According to MS2, AuCs [Pm-3m, no. 221] has an average volume per atom of 38.9 Å^3/atom. Measurements on it find a volume of 38.60 Å³/atom (293 K, diffraction).
According to SevenNet-0 (machine-learned potential), TiSiO4 [P2, no. 3] (+0.75% axial strain in the [010] direction) has an average volume per atom of 17.0 Å^3/atom.
According to PBE, Sn4Se3S [Pm-3m, no. 221] has an average volume per atom of 27.0 Å^3/atom.
At the vdW-DF-cx level, BiSbTe2 [P3m1, no. 156] (-3.6% biaxial strain parallel to (0001)) shows an average volume per atom of 31.7 Å^3/atom.
At the PET-OMat-S+D3(BJ) (machine-learned potential) level, GaAl7N8 [Cmmm, no. 65] shows an average volume per atom of 8.4 Å^3/atom.
According to r2SCAN, NiSb2 [Pnnm, no. 58] has an average volume per atom of 21.1 Å^3/atom. Experiment gives NiSb2 (Pnnm) a volume of 20.95 Å³/atom (diffraction).
At the PBE level, Sn3Ge [P-4m2, no. 115] shows an average volume per atom of 33.4 Å^3/atom.
At the PET-OMat-S (machine-learned potential) level, ZrNb5CN5 [P3m1, no. 156] (+3% axial strain in the [11-20] direction) shows an average volume per atom of 11.4 Å^3/atom.
According to r2SCAN, L12 Au3Ag has an average volume per atom of 17.4 Å^3/atom.
At the rigid-ion Morse (force field) level, Sr2TiZrO6 [P4mm] (remark: doubtful) shows an average volume per atom of 13.2 Å^3/atom.
According to PW91, rhombohedral Bi [R-3m, no. 166] (at a pressure of 4.5 GPa) has an average volume per atom of 33.3 Å^3/atom. When Bi (R-3m) at ambient pressure is measured, the volume is 35.07 Å³/atom (78 K, diffraction).
According to PET-OMat-S (machine-learned potential), Ti2Ta2Co5Ni [P4mm, no. 99] (-2% axial strain in the [001] direction) has an average volume per atom of 13.2 Å^3/atom.